With r2SCAN, we obtain for AgInSn [R3m] a formation energy of 0.1 eV per atom.
With PBEsol+SOC, we obtain for FeCo4Pt [P6/mmm] (+4.5% shear strain between [0001] and [11-20]) a net magnetic moment of 1.6 μB per atom.
With PET-OMat-S (machine-learned potential), we obtain for Er2TeS [R-3m] an elastic constant C44 of 55.17 GPa, a Poisson's ratio (Hill average) of 0.316, a longitudinal speed of sound in a polycrystal of 3.763 km/s, a transverse speed of sound in a polycrystal of 1.952 km/s and an elastic Debye temperature of 224.7 K.
With r2SCAN, we obtain for Hf3Mn2Pd [P4/mmm] (-1% biaxial strain in the (110) plane) (remark: doubtful) an energy relative to the unstrained cell of 2.928 meV/atom.
With SCAN+rVV10, we obtain for NpSb2 (neptunium diantimonide) [Cmce] a net magnetic moment of 1.3 μB per atom.
With PET-OMat-S (machine-learned potential), we obtain for thortveitite-type magnesium diarsenate [C2/m] (+2% uniaxial strain along [010]) a volume of 12 Å³ per atom. In the lab, unstrained Mg2As2O7 (C2/m) shows a volume of 11.77 Å³/atom (diffraction).
With rSCAN, we obtain for kotulskite (palladium monotelluride) a formation energy of -0.3 eV per atom. In experiments on it, the formation enthalpy is -39 kJ/mol (298 K).
Calculations on Ge3Nb3N4O6 [Amm2] with r2SCAN yield a volume of 12 Å³ per atom.